Calculated properties

We ran GGA-PBE on Mg2InGaO5 (#194) and found that its theoretical band gap is 1.99 eV.
We ran GGA-PBEsol on Si2CGe (#8) (biaxially strained by +1% in the (001) plane) (remark: doubtful: the gap is so narrow that the bands may be crossed or inverted) and found that its theoretical band gap is 0.05 eV.
We ran HSE on GeSb2O6 (#146) and found that its theoretical band gap is 2.41 eV.
When geikielite (MgTiO3) (R-3) is calculated with GGA-PBEsol, the theoretical band gap is 3.54 eV. In the lab, it shows a band gap of 3.7 eV (298 K).
We ran HSE on 2H-CuScO2 (P63/mmc) (on the lattice of CuInO2) and found that its theoretical band gap is 3.79 eV. In experiments on unstrained CuScO2 (phase not stated), the band gap is 3.5 eV.
We ran LDA on SnSi5C4Ge2 (#156) (uniaxial strain ε = -2.4% along [1-100]) and found that its theoretical band gap is 0.00 eV.
When GeSi2N4 (#6) (+2.25% shear, axes [001] and [010]) is calculated with GGA-PBEsol, the theoretical band gap is 3.62 eV.
When YSc2N3 (P-3m1) (-4.5% biaxial strain in the (0001) plane, other dimensions held) is calculated with GGA-PBEsol, the theoretical band gap is 0.00 eV.
When MnCo3 (#221) is calculated with r²SCAN, the theoretical band gap is 0.00 eV.
We ran r²SCAN on NiWMo2 (#35) (uniaxial ε_[100] = +1.6%, ε⊥ = 0) and found that its theoretical band gap is 0.00 eV.
We ran PBE0 on LaScB2S6 (R-3) and found that its theoretical band gap is 3.71 eV.
We ran HSE06@PBE on a 2D sheet of ordered Sn0.5Ge0.5S (uniaxially strained in-plane by +1.5%, normal to a shortest lattice vector) and found that its theoretical band gap is 1.44 eV.
When In4GaAlN6 (Cm) is calculated with LDA, the theoretical band gap is 0.64 eV.
When In2GaSbAs2 (P3m1) (-0.8% uniaxial strain along [0001]) is calculated with GGA-PBEsol, the theoretical band gap is 0.00 eV.
We ran HSE06@PBE on lead(II) zirconate (PbZrO3) (#99) and found that its theoretical band gap is 3.22 eV.
We ran PBE0@PBE on W4SSe7 (P3m1) (-1.2% biaxial strain in the (0001) plane) and found that its theoretical band gap is 1.82 eV.
When chalcopyrite silver selenogallate (lattice fixed to that of NaGaSe2) is calculated with GGA-PBE (remark: doubtful: the gap is so narrow that the bands may be crossed or inverted), the theoretical band gap is 0.03 eV. Experiment gives unstrained AgGaSe2 (I-42d) a band gap of 1.8 eV (powder, optical band gap).
When wurtzite InN (P63mc) is calculated with r2SCAN+rVV10 (remark: doubtful: so small a gap may close between the k-points), the theoretical band gap is 0.06 eV. Measurements on it find a band gap of 0.7 eV (photoluminescence).
When clinopyroxene magnesium metagermanate is calculated with GGA-PBE, the theoretical band gap is 2.50 eV. In experiments on MgGeO3 (Pbca), the optical gap is 5.68 eV (polycrystal, 295 K, diffuse reflectance).
We ran WC on LiAlGe (F-43m) and found that its theoretical band gap is 0.00 eV.
When PbSi6C7 (#160) is calculated with GGA-PBE, the theoretical band gap is 0.00 eV.
We ran GGA-PBE on ordered Hf0.5Zr0.5O2 (#115) (uniaxial ε_[110] = +1.6%, ε⊥ = 0) and found that its theoretical band gap is 4.21 eV.
We ran HSE on strontium titanium trioxide (SrTiO3) (#99) and found that its theoretical band gap is 3.36 eV. When SrTiO3 (Pm-3m) is measured, the band gap is 3.2 eV (powder, photoelectrochemical photocurrent spectrum).
When ordered TaSi0.5Ge0.5 (#25) (uniaxial ε_[010] = +1.5%, ε⊥ = 0) is calculated with GGA-PBEsol, the theoretical band gap is 0.00 eV.